lead sesquioxide (Pb2O3) (P21/c, no. 14), uniaxially strained by +1% along [100]; DFT-r2SCAN; average volume per atom: 15.7 Å^3/atom; vs observed: unstrained Pb2O3 (P21/c): volume 15.28 Å³/atom (diffraction)
Ta7Pt (I4/mmm); DFT-PBEsol; average volume per atom: 17.2 Å^3/atom
Cs2PbF6 (P-3m1, no. 164); DFT-r2SCAN; frequency of the lowest Γ-point optical mode (negative values denote imaginary frequencies): 57.74 1/cm; direction-averaged optical dielectric constant: 2.345; polarization-averaged long-wavelength refractive index: 1.531; birefringence Δn (ne − no): -0.025
ScPdSn (F-43m); MACE-MPA-0 (machine-learned potential) (remark: without LO-TO splitting); highest phonon wavenumber at q = 0 (without LO–TO splitting): 175 1/cm
TiSi2C3 (I-4m2, no. 119), uniaxially strained by +1.5% along [001]; DFT (LDA); total energy per atom referenced to zero strain: 1.834 meV/atom; uniaxial stress (tension positive): 3.845 GPa
Hf2ZrTi3Al6 (C2/m, no. 12); DFT-r2SCAN; average volume per atom: 17.5 Å^3/atom
Ni5Au (P4/mmm, no. 123); PET-OMat-S (machine-learned potential); bulk elastic modulus: 187 GPa
tungsten dioxide (WO2) (R3m, no. 160); r2SCAN+D3(BJ); theoretical density: 10.49 g/cc; ⟨dNN⟩: 2.033 angstrom; a: 2.811 angstrom; lattice parameter c: 14.97 angstrom; average distance from the W site to its 6 nearest neighbors: 2.033 angstrom; vs observed: WO2 (P21/c): density 10.8 g/cm³
hafnium tungstate (HfW2O8) (P-3m1, no. 164), -1.6% equibiaxial strain in (0001); HSE06+D3; lattice strain perpendicular to the (0001) planes: 2.853 %
4H-silicon carbide, +3% shear deformation between [0001] and [1-100]; DFT-r2SCAN; frequency of the lowest Γ-point optical mode (negative values denote imaginary frequencies): 199.2 1/cm
ZrAl7 (Fm-3m, no. 225); DFT-HSE06 (remark: doubtful); near-Fermi-level density of states (DOS, window half-width ≈ 0.2 eV): 0.487 states/eV per atom
Ba4CaTe5 (I4/mmm), +0.8% biaxial strain in the (110) plane; DFT-PBEsol; average volume per atom: 40.5 Å^3/atom
In3Al3As2N3Sb (Cm, no. 8); DFT-PBEsol; formation energy from the elements: -0.19 eV per atom
TaNb2 (Fd-3m); DFT-HSE06; ω_max(Γ) of the simulation cell: 348.8 1/cm; Poisson's ratio (Hill): 0.366; polycrystalline longitudinal sound velocity: 4.987 km/s; polycrystalline transverse sound velocity: 2.293 km/s; elastic Debye temperature θD: 291.6 K
Ag2Ga2S3Te (C2, no. 5), +1.5% equibiaxial strain in (001); DD-RSH-CAM; calculated Eg^dir: 2.180 eV
Ta3Ru (Fm-3m, no. 225); OFR2; near-Fermi-level density of states (DOS, window half-width ≈ 0.2 eV): 0.613 states/eV per atom; mean carrier speed at the Fermi energy: 5.054 10⁵ m/s